DFT results

Compound; Space group; Case; Method; Remark; Result; lab value
3C-SiC; F-43m; -; PBE; without LO-TO splitting; highest zone-center phonon frequency 777 cm⁻¹; highest zone-centre phonon 797.5 cm⁻¹ (3C (zinc blende), 292 K, FTIR reflectance)
ordered GeS0.5Se0.5; -; nanosheet; rev-vdW-DF2; -; calculated band gap 1.1 eV; -
KBaVO3; Cmce; -; PBE+U; -; volume 19 Å³ per atom; -
ordered SnS0.5Se1.5; P-6m2; in the W2SSe3 lattice; optB88-vdW; -; density of states within about 0.4 eV of the Fermi level 0.515 states/eV per atom; -
ZrSn2PtS8; C2/m; -; PBEsol; doubtful; hole mass (harmonic mean over directions) 0.904 m_e; -
Nb3Ag; Pm-3m; -; PBE; -; lowest optical phonon at the zone centre (negative if imaginary) 133.0 cm⁻¹; -
NaNiO2 (sodium nickelate); Cmcm; ferromagnetic (010) planes stacked antiferromagnetically; LDA; doubtful: the average over energy may be far from the value at the Fermi level itself, and can even change the other way; density of states within about 0.4 eV of the Fermi level 0.428 states/eV per atom; -
Mg5ZnO6; Cmmm; -1% biaxial strain in the (001) plane; PBEsol; without LO-TO splitting; highest zone-center phonon frequency 574 cm⁻¹; -
Au3Mg; Pm-3m; -; PBE; -; calculated band gap 0.0 eV; -
KCl (potassium chloride); -; (001) plane strained biaxially by -2.4%; PBE; -; "density 1.983 g/cm³; mean distance to the nearest neighbour 3.114 Å; shortest distance from K to its first shell of neighbours 3.114 Å; longest distance from K to its first shell of neighbours 3.218 Å; strain normal to the (001) plane 0.862 %"; unstrained KCl (sylvite, Fm-3m): density 1.99 g/cm³ (specific gravity)
LiAlBr4 (lithium aluminum bromide); Cmmm; -; r2SCAN; doubtful: it includes the strain energy of another functional's geometry; formation energy -1.5 eV per atom; -
SnTeClI; Cm; -; PBE+D3(BJ); -; mean distance from the Te site to its first shell of neighbours 2.894 Å; -